Simulation summary

Ba2IrPtIn4 (space group Amm2, orthorhombic), +1% uniaxial strain along [010] by PET-OMat-S (machine-learned potential) -> volume per atom 27.5 A^3/atom
Sr6ZnIn (space group Cmmm, orthorhombic) by LDA -> volume per atom 37.3 A^3/atom
AuPbBi (space group Fddd, orthorhombic) by HSE06 (remark: doubtful: it includes the strain energy of another functional's geometry) -> energy difference ΔE with respect to the P3m1 phase -7.71 meV per atom
strontium oxide (space group P63/mmc, hexagonal), +2% biaxial strain in the (11-20) plane by rigid-ion Morse (force field) -> volume per atom 17.6 A^3/atom; vs expt.: unstrained SrO (Fm-3m): volume = 17.19 Å³/atom (298 K, diffraction)
stannite Cu2CdSiTe4 (space group I-42m, tetragonal) by PET-MAD-S 1.6 (machine-learned potential) -> incompressibility 52 GPa
Co2Ag2GaSb (space group P-6m2) by MACE-MPA-0 (machine-learned potential) -> elastic stiffness coefficient c44 19.91 GPa, Poisson's ratio (Hill) 0.372, speed of sound (longitudinal, polycrystalline) 4.030 km s⁻¹, transverse wave speed c_T in a polycrystalline solid 1.822 km s⁻¹, Debye temperature from elastic constants 245.0 K
Ag7Zr6F31 (space group R-3, rhombohedral), +1% uniaxial strain along [11-20], other dimensions held by r²SCAN -> strain energy 0.545 meV per atom, longitudinal stress in uniaxial tension (+) or compression (−) 1.375 GPa
CsAsO2 (space group P3121) by HSE06 -> m_e* 0.71 m_e